Calculated properties

## F (space group R-3m)
vdW-DF-cx results
V/N: 16.4 Å^3/atom

## Sc₃Cu₂Zn₃ (space group P6̄2m)
r2SCAN+SOC results
V/N: 17.1 Å^3/atom

## Mg7Sn (space group Fm-3m)
PBEsol+D3 results
V/N: 21.8 Å^3/atom

## MgCu4Sn-type MgLaNi₄
PET-OMat-S (machine-learned potential) results
V/N: 15.0 Å^3/atom

## ZrVPb (space group I4/mmm)
r2SCAN+SOC results
V/N: 20.3 Å^3/atom

## In₄Al₂AsSb₅ (space group P3m1), +2% biaxial strain in the (0001) plane
DFT (LDA) results
V/N: 31.7 Å^3/atom

## HfZr2S2Se4 (space group P3m1), at 3 GPa
MACE-MPA-0+D3(BJ) (machine-learned potential) results
V/N: 22.0 Å^3/atom

## P (phosphorus) (space group P2/m)
r2SCAN+D3(BJ) results
V/N: 19.9 Å^3/atom
expt.: P (Cmce): volume 19.03 Å³/atom (293 K, diffraction)

## ordered LiBa₀.₅Ca₀.₅As (space group P3̄m1)
DFT (PBEsol) results
V/N: 23.1 Å^3/atom

## Cs₂K₂ZnBi₂ (space group R3̄m)
SevenNet-0 (machine-learned potential) results
V/N: 53.3 Å^3/atom

## RbZnInBr₆ (space group P312)
DFT (r2SCAN) results
V/N: 35.1 Å^3/atom

## ZrSn2S6 (space group R-3)
vdW-DF3-opt2 results
V/N: 23.0 Å^3/atom

## NiSnF₆ (space group R3̄)
DFT (r2SCAN) results
V/N: 12.9 Å^3/atom
expt.: volume 13.18 Å³/atom (diffraction)

## TaTi₂Al₄ (space group I4/mmm)
MS0 results
V/N: 16.3 Å^3/atom

## VSiC₂ (space group R3m)
PET-MAD-S 1.6 (machine-learned potential) results
V/N: 10.9 Å^3/atom

## ZnV₂Te₄ (space group C2/m)
MACE-MPA-0 (machine-learned potential) results
V/N: 24.6 Å^3/atom